First-principles data

compound & space group & functional & remark & average volume per atom [Å3/atom] & expt. \\
\hline
Mg₆Sb₂PAs & C2/m, #12 & PET-OMat-S (machine-learned potential) & - & 25.9 & - \\
LuOBiS₂ & P4/nmm, #129 & PBE+D3(BJ) & - & 20.7 & - \\
wurtzite CdTe & P63mc & PBEsol & - & 34.2 & CdTe (F-43m): volume 34.01 Å³/atom (diffraction) \\
AlSc₂N₃ & Immm, #71 & PBEsol & - & 10.3 & - \\
K3NaTeSO8 & P3m1 & PBEsol & - & 16.1 & - \\
spinel Y2CdSe4 & Fd-3m & MACE-MPA-0+D3(BJ) (machine-learned potential) & - & 28.7 & - \\
SnGe & Imm2, #44 & PBE & - & 30.0 & - \\
α-titanium & - & PET-OMAD-S (machine-learned potential) & - & 16.7 & volume 17.66 Å³/atom (diffraction) \\
In₄CuAg & Cmme, #67 & PET-OMat-S (machine-learned potential) & doubtful: it relaxed to a cell whose proportions differ from the given one's by over 8% & 21.9 & - \\
GaAl2InO6 & R3 & SevenNet-l3i5 (machine-learned potential) & - & 10.1 & - \\
GaIn₄PAs₄ & I-4m2, #119 & AM05 & - & 27.1 & - \\
β-gallium(III) nitride & - & LDA & - & 11.2 & GaN (P63mc): volume 11.52 Å³/atom (diffraction) \\